Computed values

Compound & Space group & Theory & Result & measured \\
\hline
BaSrCuO3 & C2/m & r2SCAN+U & mean Ba Bader volume 23.2 Å3; mean Sr Bader volume 16.4 Å3; mean Cu Bader volume 12.4 Å3; mean O Bader volume 14.1 Å3 & - \\
C9H7BrCuN3O2 & P-1, triclinic & HSE06 & calculated band gap 2.28 eV & - \\
ordered YbGe0.75Si0.25 & Pmm2, orthorhombic & r2SCAN & per-atom electron population of the occupied Ge(4p) states 2.8; centroid of the occupied Ge 4p PDOS (EF = 0) -2.77 eV; per-atom electron population of the occupied Si(3p) states 2.8; centroid of the occupied Si 3p PDOS (EF = 0) -2.77 eV & - \\
Al2 F9 V1 & P-3m1, trigonal & r2SCAN+U shifted to the HSE06 gap & long-wavelength refractive index 1.39; electronic dielectric constant 1.95; real part of the complex refractive index at 589 nm 1.40; birefringence in the long-wavelength limit 0.005; birefringence Δn at 589 nm 0.005; Vd 80 & - \\
YRu2GeP & I4mm & r2SCAN & Im ε_inter at ħω = 3 eV 11; Im ε_inter at ħω = 5 eV 9.9 & - \\
Ag1 Ba1 Zn2 & Cmcm, orthorhombic & r2SCAN & N(EF) 0.50 per eV per atom & - \\
Ag9 Al2 Zn1 & P4/mmm, tetragonal & r2SCAN & Im ε_inter at ħω = 0.5 eV 98; Im ε_inter at ħω = 0.75 eV 28; Im ε_inter at ħω = 1 eV 11; Im ε_inter at ħω = 1.25 eV 5.9; Im ε_inter at ħω = 1.5 eV 5.0; Im ε_inter at ħω = 2 eV 9.6 & - \\
Fe2 Ni1 O24 P6 Ti3 & P1, triclinic & r2SCAN+U & Ni local moment -1.73 μB & - \\
B4 Pt1 Rh4 Sr2 & Fmmm, orthorhombic & r2SCAN & E_form -0.67 eV per atom & - \\
Fe2 Mn1 & I4/mmm, tetragonal & r2SCAN & L* value 84; CIE a* 0.00; b* value 5; CIELAB chroma 5 & - \\
Ba2 Cu1 Ga3 Zn4 & P-4m2, tetragonal & r2SCAN & E_form -0.30 eV per atom & - \\
Co1 Gd3 Ni1 & C2/m, monoclinic & r2SCAN & net magnetization 4.47 μ_B/atom & net moment = 4.42 μB/atom (in a field of 70 kOe, at 5 K, by magnetisation measurements, on a polycrystal) \\
Ta4N5 & I4/m & r2SCAN & ρλ product along the least favorable axis 37.9 ×10⁻¹⁶ Ω m² & - \\
At2 Cd1 & P-3m1, trigonal & r2SCAN+rVV10 & mean Bader charge on cadmium atoms 0.77 e; mean Bader charge on astatine atoms -0.39 e & - \\
C6H10N8S2 & C2/c, monoclinic & r2SCAN+rVV10 & hull distance 294 meV per atom; cohesive energy of the solid 4.32 eV per atom; density 1.63 g/cm³ & - \\
VB3 & C2/m & r2SCAN & Im ε_inter at ħω = 3 eV 17; Im ε_inter at ħω = 5 eV 10 & - \\
orthorhombic Cu8GeS6 & - & r2SCAN & r2SCAN-calculated gap in the absence of spin-orbit effects 0.99 eV & - \\
Ga2 Mg1 Rh2 Sr1 & P-3m1, trigonal & r2SCAN & per-atom electron population of the occupied Rh(4d) states 8.6; centroid of the occupied Rh 4d PDOS (EF = 0) -2.24 eV; per-atom electron population of the occupied Ga(4s) states 1.4; centroid of the occupied Ga 4s PDOS (EF = 0) -6.43 eV; per-atom electron population of the occupied Ga(4p) states 2.4; centroid of the occupied Ga 4p PDOS (EF = 0) -2.43 eV & - \\
Co2 Pd1 Ti2 & P4/mbm, tetragonal & r2SCAN & real part of the dielectric constant at a wavelength of 633 nm 3.6; imaginary part of the dielectric function at 633 nm 26 & - \\
Ag1 Ga4 Ge3 Sr2 & P-4m2, tetragonal & r2SCAN & per-atom electron population of the occupied Ag(4d) states 9.8; centroid of the occupied Ag 4d PDOS (EF = 0) -5.35 eV; per-atom electron population of the occupied Ga(4s) states 1.3; centroid of the occupied Ga 4s PDOS (EF = 0) -6.47 eV; per-atom electron population of the occupied Ga(4p) states 2.2; centroid of the occupied Ga 4p PDOS (EF = 0) -3.76 eV & - \\
C10H8N8 & P-1, triclinic & r2SCAN+rVV10 & electron m* at 4° relative to the a–b plane normal 6.4 m0; effective mass of electrons at an angle of 16° to the crystallographic b axis 23 m0 & - \\
Cu1 Ga3 Yb1 & C2/m, monoclinic & r2SCAN & elastic stiffness C11 133 GPa; elastic stiffness C12 63.5 GPa; elastic stiffness C13 59.0 GPa; elastic stiffness C22 135 GPa; elastic stiffness C23 35.8 GPa; elastic stiffness C33 144 GPa & - \\
Mg1 Mn1 Mo2 N4 & P2/c, monoclinic & r2SCAN & energy separation to the next valence band of the same spin 0.37 eV & - \\
USeBr & P-1 & r2SCAN+rVV10 & mean U Bader volume 22.8 Å3; mean Se Bader volume 33.4 Å3; mean Br Bader volume 34.8 Å3 & - \\
B2 Bi1 H1 O5 & P3_1, trigonal & r2SCAN shifted to the HSE06 gap & long-wavelength refractive index 1.95; electronic dielectric constant 3.79; real part of the complex refractive index at 589 nm 1.98; birefringence in the long-wavelength limit 0.016; birefringence Δn at 589 nm 0.018; Vd 36 & - \\
Au1 Pd3 Pt2 & P4/mmm, tetragonal & r2SCAN & bare plasma frequency ωpl 5.77 eV; square root of the mean-square Fermi velocity 3.84 ×10⁵ m/s; λ × ρ0 7.23 ×10⁻¹⁶ Ω m²; lowest Drude plasma frequency 5.16 eV; highest plasma frequency ωp in any direction 6.05 eV; ρλ product along the best axis 6.44 ×10⁻¹⁶ Ω m² & - \\
Ba1 Ge6 Rh4 & I-42m, tetragonal & r2SCAN & per-atom electron population of the occupied Ge(4p) states 2.6; centroid of the occupied Ge 4p PDOS (EF = 0) -3.43 eV & - \\
Bi1 Ga3 & Pm-3m, cubic & r2SCAN & calculated band-gap energy (incl. SOC) 0.00 eV & - \\
Cu3AmTe3 & R-3 & r2SCAN & bare plasma frequency ωpl 1.95 eV; square root of the mean-square Fermi velocity 2.68 ×10⁵ m/s; λ × ρ0 37.8 ×10⁻¹⁶ Ω m²; lowest Drude plasma frequency 1.82 eV; highest plasma frequency ωp in any direction 2.18 eV; ρλ product along the best axis 31.8 ×10⁻¹⁶ Ω m² & - \\
C4H16I4N2O2Pb & P21/c & HSE06 & calculated direct band gap 2.57 eV; calculated band-gap energy (incl. SOC) 1.64 eV; calculated spin-orbit-corrected direct band-gap energy 1.64 eV & - \\
C1 P1 Ru2 Sm1 & Cmcm, orthorhombic & r2SCAN & intensity reflection coefficient at 450 nm 48 %; intensity reflection coefficient at 550 nm 48 %; intensity reflection coefficient at 633 nm 49 %; intensity reflection coefficient at 650 nm 49 % & - \\
Fe1 Hf1 O6 Sr2 & P4/mmm, tetragonal & r2SCAN+U & bare plasma frequency ωpl 2.13 eV; square root of the mean-square Fermi velocity 5.80 ×10⁵ m/s; λ × ρ0 63.6 ×10⁻¹⁶ Ω m²; lowest Drude plasma frequency 1.65 eV; highest plasma frequency ωp in any direction 2.34 eV; ρλ product along the best axis 53.6 ×10⁻¹⁶ Ω m² & - \\